{"compound": "Ba2MgS2I2", "space_group": "I4/mmm", "method": "r2SCAN", "volume [Å³ per atom]": 32.2}
{"compound": "AlAsSiSe", "space_group": "P3m1", "method": "r²SCAN+D3(BJ)", "volume [Å³ per atom]": 23.9}
{"compound": "W2Cu", "space_group": "P-3m1", "method": "HISS+SOC", "volume [Å³ per atom]": 14.7}
{"compound": "AgAlTe2", "space_group": "P-4m2", "method": "HSE06", "volume [Å³ per atom]": 30.8, "measured": "AgAlTe2 (I-42d): volume 29.31 Å³/atom (diffraction)"}
{"compound": "SrAlSi", "space_group": "I41md", "method": "PET-MAD-S 1.6 (machine-learned potential)", "volume [Å³ per atom]": 24.2}
{"compound": "MgHg3S2Te2", "space_group": "R3m", "system": "(0001)-plane biaxial strain: +1%", "method": "HSE06", "volume [Å³ per atom]": 30.4}
{"compound": "BaPt3Ni2", "space_group": "P6/mmm", "method": "LDA", "volume [Å³ per atom]": 16.7}
{"compound": "KLi2As", "space_group": "Pmmn", "method": "PET-OMat-S (machine-learned potential)", "volume [Å³ per atom]": 23.7}
{"compound": "Ba6GeO8", "space_group": "Fm-3m", "method": "HSE06", "volume [Å³ per atom]": 20.0}
{"compound": "MgInGaO4", "space_group": "R3m", "method": "r2SCAN", "volume [Å³ per atom]": 11.7}
{"compound": "PbCdSTe", "space_group": "P3m1", "method": "PBEsol", "volume [Å³ per atom]": 32.9}
{"compound": "IrPt2Sn", "space_group": "P4/mmm", "method": "LDA", "volume [Å³ per atom]": 15.6}
{"compound": "B4PAs2Sb", "space_group": "Pmm2", "method": "r2SCAN", "volume [Å³ per atom]": 14.2}
{"compound": "Zr2N", "space_group": "I41/amd", "system": "(001)-plane biaxial strain: +4.5%", "method": "rev-vdW-DF2", "volume [Å³ per atom]": 17.1}
{"compound": "CaCd2Zn2Te5", "space_group": "R3m", "system": "+0.75% uniaxial strain along [0001]", "method": "PET-MAD-S 1.6 (machine-learned potential)", "volume [Å³ per atom]": 34.1}
{"compound": "Si5C2Ge3", "space_group": "R3m", "method": "GFN1-xTB (tight binding)", "volume [Å³ per atom]": 17.9}
{"compound": "PbCdSn2Sb4", "space_group": "I-4", "method": "r²SCAN+rVV10", "volume [Å³ per atom]": 37.3}
{"compound": "Sr2Pd2Mn2Si3Ge", "space_group": "C2", "method": "HSE06", "remark": "doubtful", "volume [Å³ per atom]": 19.3}
{"compound": "CsPdH3", "space_group": "P63/mmc", "method": "PBEsol", "volume [Å³ per atom]": 17.6}
{"compound": "AgTl4AlSe8", "space_group": "P-42m", "method": "optB88-vdW", "volume [Å³ per atom]": 30.2}
{"compound": "Zr3SeS5", "space_group": "R3", "method": "r²SCAN+D3(BJ)", "volume [Å³ per atom]": 23.3}
{"compound": "Ti4MoWAl6", "space_group": "C2/m", "method": "EAM (force field)", "volume [Å³ per atom]": 17.4}
{"compound": "In3AlN4", "space_group": "R3m", "method": "r2SCAN", "volume [Å³ per atom]": 14.3}
{"compound": "Ca2RhCuGa", "space_group": "Imm2", "system": "at p = 2 GPa", "method": "PET-OMat-S (machine-learned potential)", "volume [Å³ per atom]": 20.3}